{"compound": "lacunar spinel GaV4S8", "space_group": "No. 216", "method": "r²SCAN", "bulk elastic modulus [GPa]": 81, "experiment": "bulk modulus = 116.3 GPa (single crystal, 295 K, single-crystal synchrotron X-ray diffraction in a diamond anvil cell)"}